DFT results

## TaV2B6 [R-3m]
AM05 results
remark: doubtful: it includes the strain energy of another functional's geometry
energy of mixing from VB2 and TaB2 in the P6/mmm structure: 21.54 meV/atom

## Li2PtSb [F-43m], (110) slab, thickness t = 13.5 Å
DFT (PBEsol) results
work function: 4.1 eV

## C49 TiSi2 [Cmcm], (001) slab, thickness t = 3.6 Å
DFT (PBE) results
work function: 4.3 eV
experimental value: TiSi2 (Fddd): work function 3.95 eV

## NiFe [R-3m], (11-20) slab, thickness t = 4.9 Å
DFT (PBE) results
work function: 3.8 eV

## InGaSe2 [R3m], 2D form, 2 monolayers
PBE+D3(BJ) results
mean distance to the nearest neighbour: 2.573 Å
height between the outermost atoms: 13.28 Å
mean spacing of the layers: 8.152 Å

## MoFePtNi [P4mm], (110) slab, thickness t = 5.7 Å
DFT (PBE) results
work function: 4.6 eV

## Au2InGa2, film, in (0001) orientation,, around 13 Å in thickness, indices relative to the ordered structure's axes
DFT (PBEsol) results
calculated band gap: 0.0 eV

## Ga6Te4SeS [Cm]
PET-MAD-S 1.6+D3(BJ) (machine-learned potential) results
shear modulus (Hill average): 13.31 GPa
Young's modulus (Hill average): 32.83 GPa
highest zone-centre vibration of the computed cell: 331.0 cm⁻¹
energy of mixing from Ga3Te2Se and Ga3Te2S in the C2/m structure: 0.473 meV/atom
Poisson's ratio (Hill average): 0.234

## TaNbO5 [Pmc21]
DFT (r2SCAN) results
lattice constant a: 3.788 Å
lattice constant b: 7.344 Å
lattice constant c: 6.221 Å
density: 6.790 g/cm³
mean distance from Nb to its 6 nearest neighbours: 1.993 Å

## Ta2VC3 [I4/mmm], (110) slab, thickness t = 4.4 Å
DFT (PBE) results
work function: 3.4 eV

## Al6P2AsSb3 [Pmm2], neutral vacancy on the Al sublattice (V_Al) (site 6 of 6), cell size N_atoms = 48
DFT (PBEsol) results
mean outward shift of the defect site's first shell of neighbours: -0.265 Å
largest shift of a host atom: 0.476 Å

## Li2VMoO4 [P-1]
DFT (r2SCAN) results
calculated band gap: 0.0 eV

## galena (PbS) [Fm-3m], neutral S interstitial, 32-atom cell, Pb-rich
DFT (LDA) results
remark: doubtful: it includes the strain energy of another functional's geometry
defect formation energy: 2.4 eV

## 4H-SiC [P63mc], (10-10) slab, H-terminated 8.0 Å slab
HSEsol results
calculated band gap: 3.7 eV
experimental value: bulk SiC (4H, P63mc): band gap 3.2 eV (300 K)

## ScY2AlO6 [P-6m2]
HSEsol results
calculated smallest direct gap: 4.806 eV

## tetragonal WO3 [P4/ncc]
DFT (PBEsol) results
volume: 14 Å³/atom
experimental value: volume 13.74 Å³/atom (diffraction)